Formula	Space group	System	Theory	Remark	Result	experiment
3R-MoSe₂	R3m	-	HSE06+D3(BJ)	-	calculated band gap 1.39 eV	MoSe2 (R3m): optical gap 1.54 eV (nanostructure, 1 layer, photoluminescence)
α-V2O5	Pmmn	+3% uniaxial strain along [010]	HSE06	doubtful: it relaxed to a cell whose proportions differ from the given one's by over 8%	calculated smallest direct gap 4.048 eV; energy relative to the unstrained cell 3.986 meV/atom; uniaxial stress, positive in tension 3.140 GPa	unstrained V2O5 (Pmmn): smallest direct gap 2.3 eV (powder, diffuse reflectance)
TiV₂CN₂	P3m1	-	GGA-PBEsol	-	transverse speed of sound in a polycrystal 5.654 km/s; elastic Debye temperature 898.9 K	-
MgGeO₃	P2₁/m	ε_biax = +2.4% in the (001) plane	SevenNet-0+D3(BJ) (machine-learned potential)	-	lowest optical phonon at the zone centre (negative if imaginary) 82.44 cm⁻¹	-
ordered Sn₀.₅Ge₀.₅As	I-42d	-	MS1	-	energy of formation 0.17 eV per atom	-
PtAl₄Ge	P4/mmm	-	mBEEF	-	density of states within about 0.2 eV of the Fermi level 0.224 states/eV per atom	-
Ag₃PSe₄	Pmn2₁	-	vdW-DF3-opt1	doubtful: it includes the strain energy of another functional's geometry	energy of formation -0.05 eV per atom	-
AgCd₂InS₄	I-42m	under 3 GPa pressure	GW (G₀W₀@HSE06)	-	calculated band gap 2.06 eV	-
MgLa2TlN	P4/mmm	-	LDA	-	density of states within about 0.4 eV of the Fermi level 0.501 states/eV per atom	-
In₂Al₅P₄As₃	R3m	-	DD-PBE0	-	calculated band gap 1.38 eV	-
YSc6GaN8	Cmmm	-	HSE06	-	calculated band gap 1.28 eV	-
chalcopyrite MgSiN₂	-	under 20 GPa pressure	G0W0+BSE	-	refractive index at 589 nm with excitons 2.076	-
Ta₆CN₂	P-31m	-	HSE06	-	volume 13.4 Å³ per atom	-
Hf₂ZnN	R-3m	ε_biax = +2.4% in the (0001) plane	PET-OMat-S (machine-learned potential)	-	energy relative to the unstrained cell 15.38 meV/atom; mean in-plane stress, positive in tension 6.375 GPa	-
TiSiC₂	P3m1	under 3 GPa pressure	PBEsol+DMFT	-	largest lasting moment of a d shell in the paramagnet 0.000 μB; largest instantaneous moment of a d shell 1.461 μB	-
Mo₂TiS₅Se	Cm	-	rVV10	-	energy of formation -0.95 eV per atom	-
RuPtCuAl	Pmmm	-	r²SCAN	-	calculated band gap 0.00 eV	-
LiBaBi	P6₃/mmc	-	BLYP	-	mean electron mass 0.35 electron masses	-
ordered Mg₀.₂₅Cd₀.₇₅O	P-43m	uniaxially strained by -0.75% along [110]	HSE12	without LO-TO splitting	top optical phonon 513 cm⁻¹	-
Li₂CaMgBrCl₅	P1	-	r²SCAN	-	volume 22.4 Å³ per atom	-
GeSi₅	P3m1	-	PET-MAD-S 1.6 (machine-learned potential)	-	mean lattice thermal conductivity at 300 K 70.22 W/(m K); lattice thermal conductivity across the c axis at 300 K 80.58 W/(m K); lattice thermal conductivity along the c axis at 300 K 49.51 W/(m K); mean lattice thermal conductivity at 300 K with a single isotope of each element 79.47 W/(m K)	-
InGaAl₃As₅	Imm2	-	HSE06	-	bulk modulus 71 GPa	-
Li₂AuAs	P6₃/mmc	-	PET-OMat-S (machine-learned potential)	-	lowest optical phonon at the zone centre (negative if imaginary) -44.24 cm⁻¹	-
InGaSSe	P6₃mc	-	LDA	-	lowest optical phonon at the zone centre (negative if imaginary) 15.64 cm⁻¹	-
Sr2MgPbS4	P2/m	-	LDA	-	calculated band gap 2.05 eV	-
Cs₂KNaOAt₂	Immm	-	r²SCAN	-	calculated band gap 1.66 eV	-
Ca₂PtGaO₆	R-3	under 16 GPa pressure	HSE06	-	volume 10.4 Å³ per atom	-
ordered Mg₀.₅Zn₁.₅Ag	P6/mmm	with the lattice vectors of MgPd₂Zn₃	HSE06	-	density of states within about 0.2 eV of the Fermi level 0.224 states/eV per atom	-
NbTeS₄	C2/m	-	rVV10	-	volume 23.0 Å³ per atom	-
ordered Cd₀.₅Mg₀.₅S	Pmn2₁	-	r²SCAN-L	-	volume 23.8 Å³ per atom	-
Sr2CoZnO2Se2	P3m1	-	LC-ωPBE	not the ground state	net moment 0.38 μB per atom	-
Ba₂LaTaO₆	C2/m	under biaxial strain of -3% in the (001) plane, other dimensions fixed	r²SCAN+D3(BJ)	-	calculated band gap 4.18 eV	-